{"compound": "Ba4SbBiO", "space_group": "#107", "method": "HLE17", "theoretical E_gap [eV]": 1.17}
{"compound": "AlPd2Nb", "space_group": "#194", "method": "MS-PBEl", "theoretical E_gap [eV]": 0.00}
{"compound": "YMg5", "space_group": "#65", "method": "r²SCAN+rVV10", "theoretical E_gap [eV]": 0.00}
{"compound": "ScHBr2", "space_group": "#194", "method": "HSEsol", "theoretical E_gap [eV]": 3.44}
{"compound": "V2CoNiSi2", "space_group": "P-6m2", "system": "1 + 1 superlattice", "method": "DFT-LDA", "theoretical E_gap [eV]": 0.00}
{"compound": "ZrCo2Si2", "space_group": "#139", "method": "revTPSS", "theoretical E_gap [eV]": 0.00}
{"compound": "SnRh3", "space_group": "#221", "method": "DFT-LDA", "theoretical E_gap [eV]": 0.00}
{"compound": "PdCoGe2", "space_group": "#26", "system": "SL with (m, n) = (1, 1)", "method": "v2-sregTM", "theoretical E_gap [eV]": 0.00}
{"compound": "PbIn2ZnSr", "space_group": "#107", "method": "HSE", "theoretical E_gap [eV]": 0.00}
{"compound": "Ti6SnGeN2", "space_group": "C2/m", "system": "2 + 2 superlattice", "method": "HISS+SOC", "theoretical E_gap [eV]": 0.00}
{"compound": "hcp gold", "space_group": "#194", "expt.": "Au (Fm-3m): band gap = 0 eV (a metal, no gap)", "method": "r²SCAN-L", "theoretical E_gap [eV]": 0.00}
{"compound": "Ni2PtCoIr4", "space_group": "#115", "system": "SL with (m, n) = (2, 2)", "method": "HSE", "theoretical E_gap [eV]": 0.00}
{"compound": "InCuY2C", "space_group": "#123", "method": "HSE12s", "theoretical E_gap [eV]": 0.00}
{"compound": "anatase titanium(IV) oxide", "space_group": "#141", "expt.": "band gap = 3.18 eV (anatase)", "method": "PBEsol+U", "theoretical E_gap [eV]": 2.39}
{"compound": "Au2KCsCl8", "space_group": "#2", "system": "SL with (m, n) = (2, 2)", "method": "HSE", "theoretical E_gap [eV]": 3.28}
{"compound": "In2H2SeS", "space_group": "#2", "system": "SL with (m, n) = (2, 2)", "method": "HSE06+D3", "theoretical E_gap [eV]": 2.31}
{"compound": "HfZrTiN", "space_group": "Cm", "system": "2 + 2 superlattice", "method": "r²SCAN", "theoretical E_gap [eV]": 0.00}
{"compound": "CsRbKCu3AsP", "space_group": "R3m", "system": "2 + 2 superlattice", "method": "TPSSh", "theoretical E_gap [eV]": 1.95}
{"compound": "Nb2NiRu", "space_group": "P4/mmm", "system": "1 + 1 superlattice", "method": "WC", "theoretical E_gap [eV]": 0.00}
{"compound": "Cu3MgBa2Sb4", "space_group": "#115", "method": "HSE", "theoretical E_gap [eV]": 0.00}
{"compound": "NbTaN2", "space_group": "#51", "system": "SL with (m, n) = (1, 1)", "method": "HSE", "theoretical E_gap [eV]": 0.00}
{"compound": "TaMnO2F4", "space_group": "P4/mmm", "system": "1 + 1 superlattice", "method": "HSE", "theoretical E_gap [eV]": 0.00}
{"compound": "Mg2YGe2", "space_group": "I4/mmm", "method": "GGA-PBEsol", "theoretical E_gap [eV]": 0.00}
{"compound": "RuFeSrBaO6", "space_group": "#166", "system": "SL with (m, n) = (2, 2)", "method": "HSE", "theoretical E_gap [eV]": 1.48}